Simulation summary

| Crystal | Symmetry | Case | Functional | Remark | Result | lab value |
|---|---|---|---|---|---|---|
| ScGe2SbSe5 | #156 | - | rev-vdW-DF2 | - | formation energy from the elements -0.7 eV/atom | - |
| ZrMo2 | #141 | neutral zirconium-on-molybdenum antisite defect, biaxially strained by -0.8% in the (001) plane, supercell of 24 atoms, zirconium-rich | PET-OMAD-S (machine-learned potential) | - | energy of formation 0.6 eV | - |
| Co3NiSi8 | Pm-3m | neutral Si vacancy, 24-atom cell | DFT-LDA | - | avg. 1NN radial relaxation around the defect (+ outward, − inward) 0.009 angstrom; displacement d_max of the most displaced host atom 0.017 angstrom | - |
| β-La(111) | - | film thickness 11.8 Å | DFT (PBEsol) | - | calculated Eg 0.0 eV | bulk La (Fm-3m): band gap = 0 eV (a metal, no gap) |
| Al2CS | #160 | neutral aluminum monovacancy (3-fold site), 28-atom supercell, elemental reference states | DFT-LDA | doubtful: it includes the strain energy of another functional's geometry | energy of formation 6.3 eV | - |
| Na4SnS4 | P-421c | (001) surface, 3.5 Å film | r2SCAN meta-GGA | - | ionization energy 5.9 eV | - |
| MgO(110) | #225 | film thickness 10.5 Å | rigid-ion Morse (force field) | - | γ_surf 2.0 J/m² | MgO (Fm-3m): mean surface energy = 1 J/m² (298 K, in vacuum) |
| ordered Ga0.5Al0.5Bi | #115 | germanium substitutional on gallium, 1/8 substitution | DFT (PBEsol) | - | unit-cell parameter a 4.498 angstrom; cell parameter along the c axis 6.353 angstrom; ⟨d⟩ from the doped site to its 4 NNs 2.780 angstrom; volume change per atom 0.479 % | - |
| TaTe2 | #194 | - | DFT-LDA | - | density of states within about 0.4 eV of the Fermi energy 0.589 states/eV per atom | - |
| TiMoN2 | #164 | carbon substitutional on nitrogen, 1/18 substitution | DFT (PBE) | doubtful: it includes the strain energy of another functional's geometry | substitutional energy 1.7 eV | - |
| CoNi2Si6 | #71 | - | r2SCAN meta-GGA | - | volume 13 Å³/atom | - |
| BC15 | - | freestanding sheet, middle pair | DFT (PBEsol) | - | unit-cell parameter a 9.939 angstrom; thickness excluding van der Waals radii 0.000 angstrom; closest separation of the B atom pair 2.511 angstrom | - |
| alpha-quartz GeO2 | P3221 | - | mBJ | doubtful | direction-averaged hole mass mh (harmonic mean) 5.774 m_0 | - |
| Al3InPAs3 | #6 | neutral indium-on-aluminum antisite defect (next to 4 As), 32-atom supercell | DFT (PBEsol) | - | avg. 1NN radial relaxation around the defect (+ outward, − inward) 0.140 angstrom; displacement d_max of the most displaced host atom 0.143 angstrom | - |
| Ag | R-3m | (11-20) surface, 4.3 Å film | DFT (PBEsol) | doubtful | work function Φ 4.4 eV | Ag (phase not stated): work function = 4.5 eV (W0 in W = W0 + alpha T, extrapolated to 0 K, thermionic emission) |
| Cd3Zn2Se4Te(010) | #8 | film thickness 8.6 Å | PBE+D3 | - | ionization energy 5.6 eV | - |